Computed values

## Cr<sub>2</sub>O<sub>4</sub>F [C2/c]
r²SCAN results
shear modulus: 38 GPa
Young's modulus: 92 GPa

## demicheleite-(I) (BiSI) [Pnma]
r²SCAN results
shear modulus: 8 GPa
Young's modulus: 20 GPa

## Sc<sub>4</sub>CO<sub>3</sub> [R-3m]
r²SCAN results
shear modulus: 121 GPa
Young's modulus: 296 GPa

## Ti5CN4 [I4/m]
r²SCAN results
shear modulus: 203 GPa
Young's modulus: 494 GPa
observed: Ti5CN4 (alloy, Fm-3m): Young's modulus 451 GPa (298 K, sound velocity)

## MgAlZr6N8 [P3m1]
PBEsol results
shear modulus: 132 GPa
Young's modulus: 331 GPa

## Mg<sub>2</sub>CdIn<sub>6</sub>Ge<sub>3</sub>P<sub>12</sub> [I222]
r²SCAN results
shear modulus: 35 GPa
Young's modulus: 91 GPa

## CoWN2 [P63/mmc]
r²SCAN results
shear modulus: 149 GPa
Young's modulus: 382 GPa

## GaGe<sub>2</sub>SbTe<sub>6</sub> [P312]
r²SCAN+rVV10 results
shear modulus: 14 GPa
Young's modulus: 35 GPa

## KSnS2 [R-3m]
r²SCAN results
shear modulus: 16 GPa
Young's modulus: 43 GPa

## Li5C16F3 [P321]
r²SCAN results
shear modulus: 87 GPa
Young's modulus: 213 GPa

## Cs<sub>6</sub>InO<sub>3</sub> [C2/m]
r²SCAN+rVV10 results
shear modulus: 2 GPa
Young's modulus: 5 GPa

## SnBi<sub>4</sub>Sb<sub>4</sub>Se [I4]
r²SCAN+rVV10 results
shear modulus: 15 GPa
Young's modulus: 41 GPa

## Ta2NbB2 [Cmmm]
r²SCAN results
shear modulus: 192 GPa
Young's modulus: 464 GPa

## Tl<sub>2</sub>BaSnTe<sub>4</sub> [P-42<sub>1</sub>c]
r²SCAN+rVV10 results
shear modulus: 11 GPa
Young's modulus: 28 GPa

## Sb<sub>2</sub>Te<sub>2</sub>S [R-3m]
r²SCAN+rVV10 results
shear modulus: 20 GPa
Young's modulus: 49 GPa

## HfSnS3 [R-3]
r²SCAN results
shear modulus: 14 GPa
Young's modulus: 36 GPa